Crystal & Space group & Functional & Remark & Formation energy [eV per atom] & experimental value \\
\hline
NbMo$_2$Pt & Ama2, orthorhombic & DFT (LDA) & doubtful: it includes the strain energy of another functional's geometry & -0.21 & - \\
GaAl$_2$As$_3$ & Pmn2$_1$, orthorhombic & DFT (LDA) & doubtful: it includes the strain energy of another functional's geometry & -0.44 & - \\
ZrCrGe & P$\bar{6}$2m, hexagonal & DFT-HSE06 & doubtful: it includes the strain energy of another functional's geometry & -0.49 & - \\
Ag$_4$Al$_3$ & Cm, monoclinic & MACE-MPA-0 (machine-learned potential) & - & -0.06 & - \\
Sn2Ge6Se3Te5 & Pm & DFT-PBEsol & - & -0.17 & - \\
AgSn$_4$ & Ccce, orthorhombic & revTPSS & doubtful: it includes the strain energy of another functional's geometry & -0.06 & - \\
CeTi$_2$O$_6$ & P$\bar{3}$1m, trigonal & SevenNet-l3i5 (machine-learned potential) & - & -3.15 & CeTi2O6 (C2/m): formation enthalpy = -2949 kJ/mol (298 K, oxide melt drop solution calorimetry) \\
InSnBi & P3m1, trigonal & DFT-HSE06 & doubtful: it includes the strain energy of another functional's geometry & 0.11 & - \\
BaSrRu$_2$O$_6$ & P6$_3$/mmc, hexagonal & rMS-RPBEl & doubtful: it includes the strain energy of another functional's geometry & -1.64 & - \\
Hf3TiSe5Te3 & P3m1 & r²SCAN+D3(BJ) & - & -1.27 & - \\
YBiO3 & R-3 & MS0 & - & -2.47 & - \\
Co$_{11}$Si$_5$ & Pm$\bar{3}$m, cubic & DFT-HSE06 & doubtful: it includes the strain energy of another functional's geometry & -0.32 & - \\
Cu$_3$Al$_2$InSe$_6$ & C2, monoclinic & PET-MAD-S 1.6+D3(BJ) (machine-learned potential) & - & -0.56 & - \\
TaTiCo$_6$ & Pmm2, orthorhombic & DFT-r2SCAN & doubtful & -0.12 & - \\
CoAg$_2$Cu & R3m, rhombohedral & r²SCAN+rVV10 & doubtful: it includes the strain energy of another functional's geometry & 0.25 & - \\
BaAgSi & P63/mmc & DFT-PBEsol & - & -0.32 & - \\
CsNiC$_2$N$_2$Br & I4/mmm, tetragonal & SevenNet-0 (machine-learned potential) & - & -0.36 & - \\
IrRh2Pt & P4/mmm & DFT (LDA) & doubtful: it includes the strain energy of another functional's geometry & -0.03 & - \\
VCr$_7$Fe & Fmm2, orthorhombic & DFT-PBEsol & - & 0.01 & - \\
Ba$_3$Al$_2$GeSi & C2/c, monoclinic & DFT-PBEsol & - & -0.44 & - \\
BIBO (bismuth triborate) & - & SevenNet-0 (machine-learned potential) & doubtful: it relaxed to a cell whose proportions differ from the given one's by over 8% & -2.21 & - \\
Mn8FeNi3As4 & P-43m & DFT-PBEsol & - & -0.06 & - \\
AgCo$_4$MnTe$_5$Se$_3$ & Cm, monoclinic & DFT-r2SCAN & - & -0.25 & - \\
SiSSe & P2$_1$/c, monoclinic & rev-vdW-DF2 & - & -0.56 & - \\